First-principles data

| crystal | symmetry | system | functional | result | experimental value |
|---|---|---|---|---|---|
| Cd3SeTe2 | No. 119 | under uniaxial strain of -3.6% in the [100] direction, other dimensions fixed | bond-order (force field) | ΔE vs. the undeformed cell 8.403 meV/atom; uniaxial stress (+ tensile, − compressive) -2.377 GPa | - |
| ordered Ga0.5Al0.5N | No. 187 | - | PBEsol | conduction-band effective mass 0.22 m₀ | - |
| C14 TiFe2 | - | uniaxial [11-20] strain of +3% | WC | density of electronic states g(E) within roughly 0.4 eV on either side of the Fermi level 1.294 states/eV per atom; spin polarisation in the vicinity of the Fermi level -10.36 %; maximum spin magnetic moment on a single atom 1.077 μB | TiFe2 (P63/mmc): ordered moment = 1.4 μB (for Fe, the largest, on the 6h site, at 4 K) |
| Sc2InAl2N5 | R-3m | +3% biaxial strain in the (0001) plane | PET-MAD-S 1.6 (machine-learned potential) | volume per atom 11 Å³ per atom | - |
| PdPtSe2 | P-3m1 | - | PBEsol | bulk modulus B0 137 GPa | - |
| Zn4SSe2Te | No. 40 | - | PBEsol | computed VBM–CBM gap 1.0 eV | - |
| Cd5SeTe4 | I4/mmm | +2% uniaxial strain along [110] | LDA | density of electronic states g(E) within roughly 0.2 eV on either side of the Fermi level 0.451 states/eV per atom | - |
| Au2GaBC2 | No. 187 | - | PBEsol | ρ_calc 10.85 g cm⁻³; mean nearest-neighbour distance 2.118 Å; lattice parameter a 3.054 Å; lattice constant c 9.444 Å; average of the 12 shortest interatomic distances from the Au site 2.941 Å | - |
| cobalt metal (Co) | No. 225 | - | LDA | volume per atom 10 Å³ per atom | volume = 11.13 Å³/atom (diffraction) |
| NbSe2 | - | sheet | SevenNet-l3i5 (machine-learned potential) | average two-dimensional elastic modulus E2D 52.50 N/m | - |
| Au4Li | R-3m | - | PBE | lattice parameter a 2.886 Å; lattice constant c 35.62 Å; ρ_calc 15.40 g cm⁻³; mean nearest-neighbour distance 2.786 Å; distance from gold to the closest atom in its first coordination shell 2.719 Å; maximum first-shell bond length around gold 3.051 Å | - |
| SiO2 | P6222 | - | PBEsol | conduction-band effective mass 0.52 m₀ | SiO2 (amorphous): electron mass = 0.5 m_e (film, tunnelling effective mass, thermally grown thin oxide, Fowler-Nordheim tunnelling) |
| Sn2PtS4Se2 | No. 164 | - | r2SCAN+rVV10 | directional harmonic mean hole mass ⟨1/mh*⟩⁻¹ 1.115 m₀ | - |
| Sr2RuMnO6 | No. 87 | - | PBE+U | net magnetization 0.1 μ_B/atom | - |
| Au2AsPO8 | C2 | - | SevenNet-l3i5 (machine-learned potential) | formation enthalpy -1.0 eV/atom | - |
| BaSrRu2O6 | Amm2 | +3% uniaxial strain along [100] | MACE-MPA-0 (machine-learned potential) | ΔE vs. the undeformed cell 6.462 meV/atom; uniaxial stress (+ tensile, − compressive) 5.106 GPa | - |
| PtSnS2Se2 | No. 156 | - | PBE+D3(BJ) | ρ_calc 6.838 g cm⁻³; mean nearest-neighbour distance 2.541 Å; lattice parameter a 3.695 Å; lattice constant c 11.00 Å; average of the 6 shortest interatomic distances from the Pt site 2.469 Å | - |
| BaCaZr2O6 | Imm2 | -2.25% uniaxial strain along [100] | PBE | computed smallest direct gap 3.735 eV | - |
| CSi3 | P3m1 | at 1.5 GPa | PBEsol | density of electronic states g(E) within roughly 0.4 eV on either side of the Fermi level 0.217 states/eV per atom | - |
| TiTa3Co8 | P-4m2 | on the lattice of TiMo3Co8 | PBEsol | density of electronic states g(E) within roughly 0.4 eV on either side of the Fermi level 1.344 states/eV per atom; spin polarisation in the vicinity of the Fermi level -9.42 %; maximum spin magnetic moment on a single atom 0.301 μB | - |
| Ag2LiScCl6 | No. 225 | at p = 3 GPa | r²SCAN | lattice parameter a 9.493 Å; ρ_calc 3.730 g cm⁻³; mean nearest-neighbour distance 2.547 Å; distance from scandium to the closest atom in its first coordination shell 2.411 Å; maximum first-shell bond length around scandium 2.411 Å; ΔV/V0 -6.836 % | - |
| Li2SrTa2S7 | No. 139 | - | PBEsol | volume per atom 20 Å³ per atom | - |
| Ga3B2As5 | No. 160 | - | PBEsol | volume per atom 19 Å³ per atom | - |
| 4H-zinc(II) selenide | - | - | PBE0@PBE | computed VBM–CBM gap 3.2 eV | ZnSe (F-43m): band gap = 2.6 eV (0 K) |